MACE-MPA-0 (machine-learned potential) predicts that InGa2Al3N6 in Cm (+1.5% uniaxial strain along [100]) has a mean atomic volume of 11.8 Å³ per atom. GGA-PBE predicts that FeCoNi2 in F-43m, cubic (at 9 GPa) has a magnetization M of 1.37 μB per atom. PBE0 predicts that orthorhombic silicon disulfide has a calculated smallest direct gap of 4.934 eV. PET-MAD-S 1.6 (machine-learned potential) predicts that rock-salt LiCl in Fm-3m (-1% biaxial strain in the (001) plane) has a lowest ω_opt(Γ) (< 0 if imaginary) of 168.8 cm-1. PBE+D3(BJ) gives SnO (tin monoxide) in Cmc2_1, orthorhombic (at 6 GPa) a mean atomic volume of 15.5 Å³ per atom. As measured, SnO (Cmc21) at ambient pressure has a volume of 19.88 Å³/atom (diffraction). PW91 predicts that IrPt in Pm-3m, cubic has a calculated band gap of 0.00 eV. r²SCAN predicts that Hf5Ga3 in P6_3/mcm, hexagonal (+1.2% biaxial strain in the (0001) plane) has a mean atomic volume of 19.7 Å³ per atom. When unstrained Hf5Ga3 (P63/mcm) is measured, the volume is 19.48 Å³/atom (diffraction). SevenNet-0 (machine-learned potential) gives CsNaF2 in R-3m, rhombohedral (remark: without LO-TO splitting) a maximum zone-center phonon frequency (no LO-TO splitting) of 249 cm-1. DFT-LDA predicts that SrAs2O6 in P-31m (at 2 GPa) (remark: without LO-TO splitting) has a maximum zone-center phonon frequency (no LO-TO splitting) of 754 cm-1. r²SCAN predicts that WMo3N4 in P2/m, monoclinic has a shortest center-to-vertex distance in the Mo coordination polyhedron of 2.166 angstrom and a distance from Mo to its farthest first-shell neighbor of 2.192 angstrom. r²SCAN gives Rb2Ni2V4O13 in C2/m, monoclinic a magnetization M of 0.19 μB per atom. DFT-LDA gives CdHg5Te6 in C2, monoclinic (+2% biaxial strain in the (001) plane) a hole effective mass (harmonic mean over directions) of 0.576 m0, a strain energy of 5.224 meV per atom and an avg. in-plane stress (+ = tension) of 1.387 GPa. GGA-PBE predicts that Li6Hf2O7 in C2/c (+3% biaxial strain in the (001) plane, other dimensions held) has a nearest-neighbor distance averaged over all atoms of 2.046 angstrom, a shortest center-to-vertex distance in the Li coordination polyhedron of 1.989 angstrom and a distance from Li to its farthest first-shell neighbor of 2.360 angstrom. SCAN predicts that Au5Sn in R32 (-1.5% uniaxial strain along [1-100]) has a calculated band gap of 0.00 eV. In the lab, unstrained Au5Sn (R32) shows a band gap of 0 eV (a metal, no gap). r²SCAN+rVV10 gives NbW3 in P2/m, monoclinic a mean atomic volume of 16.2 Å³ per atom. GGA-PBE gives Hg4ZnS2Te3 in R3m a mean atomic volume of 31.3 Å³ per atom.